Benchmark for Sr(C3HO4N4)2·4H2O (C2/c)

Volume: measured: 10.32 Å³/atom (296 K, diffraction) | calculated: r²SCAN+rVV10 9.7 Å³/atom